Calculated properties

[EAM (force field)] molybdenum (Mo): volume = 15.6 Å³/atom; vs expt.: volume 15.58 Å³/atom (diffraction)
[HSEsol] (110) Zr₄NbPd₃ surface in P4/mmm, no. 123, 4.8-Å-thick slab: theoretical band gap = 0.00 eV
[GGA-PBEsol] (100) ordered In₀.₈Al₀.₂P₀.₆Sb₀.₄ surface in I-4m2, no. 119, 6.4-Å-thick slab (remark: doubtful): work function = 4.67 eV
[OFR2] platinum monoboride (PtB) in P-3m1, no. 164: density of states within about 0.2 eV of the Fermi level = 0.095 states/eV per atom
[r²SCAN] ordered In₀.₅Al₀.₅As₀.₆₂₅Sb₀.₃₇₅ in Cm, no. 8, Al_As× defect (site 3 of 5), 32-atom simulation cell: theoretical gap between filled and empty levels = 0.000 eV
[MACE-MPA-0 (machine-learned potential)] (110) A15 tungsten surface, 8.0-Å-thick slab: surface energy = 3.44 J/m2; vs expt.: W (Im-3m): mean surface energy 2.9 J/m² (crystal-vapor)
[r²SCAN] Cs3RbPt2Bi4 in Amm2: energy of formation = -0.48 eV/atom
[HISS] ordered Hf₀.₇₅Ti₀.₂₅S₁.₂₅Se₀.₇₅, V_Se× defect (site 3 of 3) in a sheet, 36-atom simulation cell (remark: doubtful): electron affinity = 5.09 eV
[vdW-DF-cx] V₂CdBr₆, 2D slab: largest spin moment on one atom = 2.794 μB
[PBEsol+DMFT] Sr₂TaNb₄O₉ in P4/mmm, no. 123, N_O defect (next to 2 Ta), sublattice concentration 1/18: largest lasting moment of a d shell in the paramagnet = 0.126 μB, largest instantaneous moment of a d shell = 1.541 μB
[DFT-LDA] Mg₄La₄Bi₃SbO₂ in Amm2, no. 38 (remark: doubtful: it includes the strain energy of another functional's geometry): energy of formation = -1.38 eV/atom
[r²SCAN] Mn₂Cr₃GaS₈ in R-3m, no. 166, Cr_S× defect (next to 2 Cr, 1 Ga and 1 Mn), 28-atom simulation cell, with respect to the elemental phases (remark: doubtful: it includes the strain energy of another functional's geometry): defect formation energy = 5.31 eV
[r²SCAN] CuAu-type NbIr, Al_Nb defect, Al doping level: 12.5%: lattice constant a = 2.939 Å, lattice constant c = 3.621 Å, mean distance from the doped site to its 12 nearest neighbours = 2.802 Å, change in volume per atom = -1.301 %
[PBEsol+SOC] Sr2Ni3 in P-3m1: density of states within about 0.2 eV of the Fermi level = 0.893 states/eV per atom
[r²SCAN] barium metatantalate (BaTa₂O₆) in P-31m, no. 162, Ru_Ta defect, Ru doping level: 16.7%: net spin moment of the cell = 3.001 μB, largest spin moment on one atom = 2.111 μB
[PET-MAD-S 1.6 (machine-learned potential)] ullmannite-type IrSbSe: energy of formation = -0.54 eV/atom